Simulation summary

Crystal & Space group & System & Method & Remark & Highest optical phonon frequency at Γ [cm⁻¹] & experimental value \\
\hline
CuZn$_{2}$GaS$_{4}$ & I-4, no. 82 & - & DFT (r2SCAN) & without LO-TO splitting & 359 & - \\
CdZn$_{4}$S$_{3}$Te$_{2}$ & R3m, no. 160 & at 1 GPa & MACE-MPA-0 (machine-learned potential) & without LO-TO splitting & 296 & - \\
NiZnAl & P42/mmc & - & hybrid DFT (HSE06) & without LO-TO splitting & 338 & - \\
skippenite (Bi$_{2}$Se$_{2}$Te) & - & ε$_{biax}$ = +0.75% in the (0001) plane & GFN1-xTB (tight binding) & without LO-TO splitting & 205 & unstrained Bi2Se2Te (rhombohedral tetradymite-type, R-3m): highest zone-centre phonon 159 cm⁻¹ (300 K, polarised micro-Raman) \\
NiAu$_{8}$ & I4/mmm, no. 139 & - & DFT-PBEsol & without LO-TO splitting & 153 & - \\
CuSn$_{5}$ & Cmmm, no. 65 & - & PET-OMat-S (machine-learned potential) & without LO-TO splitting & 161 & - \\
Pt$_{2}$S$_{3}$Te & P3m1, no. 156 & ε$_{biax}$ = +3% in the (0001) plane & HSE06+D3(BJ) & without LO-TO splitting & 332 & - \\
Sn$_{4}$PbGeSi$_{2}$ & Cm, no. 8 & ε$_{biax}$ = +3% in the (001) plane & DFT (r2SCAN) & without LO-TO splitting & 340 & - \\